crystal & symmetry & case & method & calculated bandgap energy [eV] & observed \\
\hline
triclinic Mo₂Fe₅Li₃O₁₀ & #2 & - & r2SCAN+U & 1.23 & - \\
trigonal Re₂SiN₃ & #164 & - & r2SCAN & 0.00 & - \\
monoclinic TiHf₂ScN₅ & #8 & - & HSE06 & 2.45 & - \\
laitakarite (Bi₄Se₃) & #166 & - & PBE & 0.00 & - \\
orthorhombic bismuth sulfobromide & #62 & - & HSE06+D3 & 2.63 & band gap 1.95 eV (experimental value quoted from Springer Materials) \\
LuHf2TaO8 & P1 & - & r2SCAN & 3.93 & - \\
orthorhombic MgCO₆S & #44 & - & an optimally tuned hybrid & 9.89 & - \\
Lu(OH)3 & Pm & - & HSE06 & 6.05 & - \\
monoclinic gallium(III) telluride & #9 & - & HSE06 & 1.36 & Ga2Te3 (F-43m): band gap 1.1 eV (298 K) \\
trigonal Ca₅Se₄I₂ & #164 & - & HSE06 & 3.19 & - \\
orthorhombic SnSr₂Te₃ & #44 & start: r²SCAN & GW (G0W0@r2SCAN) & 1.41 & - \\
rhombohedral Ti₂AgLaO₆ & #155 & - & HSE06 & 3.00 & - \\
BeHBO3 & P1 & - & r2SCAN0 & 10.08 & - \\
monoclinic Nb₃Cs₂Cl₉ & #12 & - & r2SCAN+rVV10 & 1.21 & - \\
monoclinic chromium(II,III) fluoride & #12 & - & r2SCAN+U & 2.55 & - \\
tetragonal Ni₅Ba₂As₇ & #115 & - & r2SCAN & 0.00 & - \\